* Y2Zn2O5 (Pnma): r2SCAN calculated energy gap 2.52 eV
* Co7K9O16 (P2): HSE06 calculated energy gap 2.33 eV
* w-BN: GW (G0W0@r2SCAN) calculated energy gap 7.35 eV [measured: BN (hexagonal, P63/mmc): band gap 5.9 eV]
* HfO (C2/m), NM calculation: r2SCAN calculated energy gap 0.00 eV
* CoO (Cccm): HSE06 calculated energy gap 1.88 eV
* ZrSc3Mg2ON5 (Pm): HSE06 calculated energy gap 2.00 eV
* BeZnMgO3 (Cc): r2SCAN calculated energy gap 3.56 eV
* CoLa2SrO6 (P2_1): r2SCAN+U calculated energy gap 1.69 eV
* Ba2CePtO6 (Fm-3m): HSE06 calculated energy gap 3.26 eV
* PoTeSe (P-3m1): HSE06 with spin-orbit coupling calculated energy gap 0.00 eV
* BiBO3 (R-3c): HSE06 calculated energy gap 3.72 eV
* AlPd9Ni2Te2 (P4/mmm): r2SCAN calculated energy gap 0.00 eV
* beta-SrBr2 (Fm-3m): r2SCAN calculated energy gap 4.84 eV
* SnCr6Ca (Pmma): r2SCAN calculated energy gap 0.00 eV
* Sr4GeTe2 (I-42d): G0W0 with spin-orbit coupling calculated energy gap 1.72 eV
* MoWO6 (I2_12_12_1): HSE06 calculated energy gap 3.69 eV
* LaCa3As3 (R3c): r2SCAN calculated energy gap 0.90 eV
* CdCo2NbP3 (P3m1): r2SCAN+rVV10 calculated energy gap 0.00 eV
* Al2AgCr (P4/nmm): r2SCAN calculated energy gap 0.00 eV
* SrLiP (P6_3/mmc), start: r²SCAN: GW (G0W0@r2SCAN) calculated energy gap 2.54 eV
* rhombohedral Sb2Te3 (R-3m), no spin: r2SCAN+rVV10 calculated energy gap 0.29 eV [measured: Sb2Te3 (tetradymite, R-3m): band gap 0.3 eV (298 K)]
* Au2O2F6 (C2): r2SCAN+rVV10 calculated energy gap 0.98 eV
* Mo5S12 (C2), NM calculation: rev-vdW-DF2 calculated energy gap 0.00 eV
* Mn2Ti4Sc (R-3m): r2SCAN calculated energy gap 0.00 eV
* monoclinic LiVO3 (C2/c): HSE06 calculated energy gap 4.65 eV [measured: band gap 3.1 eV (powder, 295 K, diffuse reflectance)]
* Hg4SiO4 (P-1): r2SCAN+rVV10 calculated energy gap 1.54 eV
* BaO (I-43d): DD-r2SCANH with spin-orbit coupling calculated energy gap 4.37 eV [measured: BaO (rocksalt, Fm-3m): band gap 4.0 eV]
* ZnSrTe2 (Cc), NM calculation: r2SCAN calculated energy gap 1.57 eV
* Au2PtO5 (P-1): r2SCAN calculated energy gap 0.00 eV
* Mg2Ga2PN5 (Pca21): r2SCAN+rVV10 calculated energy gap 2.85 eV
* MnZrB4 (P6/mmm): r2SCAN calculated energy gap 0.00 eV
* m-GaTe: DD-RSH-CAM with spin-orbit coupling calculated energy gap 2.08 eV [measured: band gap 1.8 eV (layered, 0 K)]